{"formula": "SiGeO4", "sg": "P1", "case": "P1 order with 62% unlike pairs", "xc": "SevenNet-l3i5+D3(BJ) (machine-learned potential)", "mean atomic volume [Å3/atom]": 15.5}
{"formula": "BaPbF2Cl2", "sg": "R-3m", "xc": "PET-MAD-S 1.6 (machine-learned potential)", "mean atomic volume [Å3/atom]": 25.8}
{"formula": "FeMoPBi", "sg": "Pm, #6", "xc": "PET-OMat-S (machine-learned potential)", "mean atomic volume [Å3/atom]": 17.0}
{"formula": "CdTe", "case": "uniaxially strained by +2.4% along [110]", "xc": "PBE", "mean atomic volume [Å3/atom]": 36.2, "expt.": "unstrained CdTe (F-43m): volume = 34.01 Å³/atom (diffraction)"}